DFT results

crystal & space group & system & theory & remark & result & measured \\
\hline
Ti$_{2}$C (dititanium carbide) & P4$_{2}$/mnm & - & PBEsol & - & c-axis resistivity–mean free path product 9.181 10⁻¹⁶ Ω m² & - \\
WAu$_{5}$ & R32 & - & r2SCAN & doubtful: the cells may be in different spin or electronic states, so their differences needn't come from the stated change & c-axis resistivity–mean free path product 11.09 10⁻¹⁶ Ω m² & - \\
MgTaIr$_{2}$ & Pmmm & - & PBEsol & - & atomic volume 15.3 Å3/atom & - \\
IrPt & Pmma & - & PBEsol & - & ΔH$_{f}$ 0.19 eV per atom & - \\
TaNi6In & P4/mmm & - & r2SCAN & - & atomic volume 12.3 Å3/atom & - \\
In4SnO8 & C2/m & - & vdW-DF-C09 & doubtful & directionally averaged hole effective mass (harmonic mean) 4.000 mₑ & - \\
KLiCdSe$_{2}$ & P3m1 & - & r2SCAN & - & directionally averaged hole effective mass (harmonic mean) 0.598 mₑ & - \\
La$_{2}$SeF$_{2}$Cl$_{2}$ & R-3m & under uniaxial strain of -1.2% in the [1-100] direction & PET-MAD-S 1.6+D3(BJ) (machine-learned potential) & - & atomic volume 22.1 Å3/atom & - \\
Hf$_{2}$PdGa & Fm-3m & - & r2SCAN & - & density of states within about 0.2 eV of the Fermi energy 1.178 states/eV per atom; orientationally averaged unscreened plasma frequency 3.903 eV; ⟨ρλ⟩ (orientational average) 9.263 10⁻¹⁶ Ω m² & - \\
Ga2PbBr6 & R3 & - & vdW-DF2 & - & calculated VBM–CBM gap 1.92 eV & - \\
In3AlAs4 & Pmm2 & - & GW (G0W0@HSE06) & - & calculated E$_{g}$ (direct) 1.001 eV & - \\
RbZnAlBr$_{6}$ & P312 & - & r2SCAN & doubtful & directionally averaged hole effective mass (harmonic mean) 1.557 mₑ & - \\
Nb$_{5}$Ir & Cmmm & - & PBEsol & - & Debye temperature Θ$_{D}$ from the average sound velocity 367.9 K & - \\
eta-AuSn$_{4}$ & Ccce & - & r²SCAN+rVV10 & - & density of states within about 0.2 eV of the Fermi energy 0.403 states/eV per atom & - \\
Ba$_{2}$TiMnO$_{6}$ & Fm-3m & - & PET-OMat-S (machine-learned potential) & not the ground state & bulk modulus B$_{0}$ 145 GPa & - \\
beta-zirconium monosilicide & - & - & OFR2 & - & atomic volume 17.4 Å3/atom & volume = 17.49 Å³/atom (diffraction) \\
Pd$_{5}$ZnP & P4/mmm & - & HSE06 & without LO-TO splitting & maximum zone-center phonon frequency (no LO-TO splitting) 327 cm⁻¹ & - \\
2H-aluminium nitride & - & -2.25% (11-20) biaxial strain & HSE06 & - & calculated VBM–CBM gap 5.78 eV & unstrained AlN (wurtzite, P63mc): band gap = 6.2 eV (300 K, direct) \\
TiPtS$_{3}$Se & P3m1 & (0001) biaxial strain, ε$_{∥}$ = +1.6%, ε$_{⊥}$ = 0 & r²SCAN+D3(BJ) & - & mean nearest-neighbour (NN) spacing 2.444 Å; shortest bond length from Pt to its first coordination sphere 2.405 Å; maximum distance from Pt to its first-shell neighbors 2.476 Å & - \\
Zr$_{2}$PdSb$_{3}$ & P-4m2 & +3% (001) biaxial strain & r2SCAN & - & ε$_{⊥}$ (normal to the (001) plane) -2.541 % & - \\
In5Ga2N7 & I-4m2 & - & PET-OMAD-S (machine-learned potential) & - & stiffness matrix element C44 82.68 GPa; isotropic Poisson ratio (VRH) 0.319; Vickers hardness H$_{V}$ from an empirical formula 8.838 GPa; longitudinal wave speed c$_{L}$ in a polycrystal 5.708 km s⁻¹; polycrystalline transverse sound velocity 2.944 km s⁻¹; Debye temperature Θ$_{D}$ from the average sound velocity 404.8 K & - \\
Pb$_{2}$SiC$_{3}$ & P3m1 & - & HSE06 & - & atomic volume 15.7 Å3/atom & - \\
KLaSe$_{2}$ & P6$_{3}$/mmc & - & BEEF-vdW & - & ΔH$_{f}$ -1.86 eV per atom & - \\
cubic mercuric telluride & F-43m & +1.2% (001) biaxial strain & CAM-B3LYP & doubtful: the run may have ended in a false, metastable or unconverged electronic or spin state & strain energy 12.14 meV/atom; average in-plane stress (tensile positive) 0.468 GPa & - \\